DFT results

SCAN gives xenotime-type LuPO₄ a volume per atom of 11.4 Å3/atom. In the lab, it shows a volume of 11.40 Å³/atom (diffraction).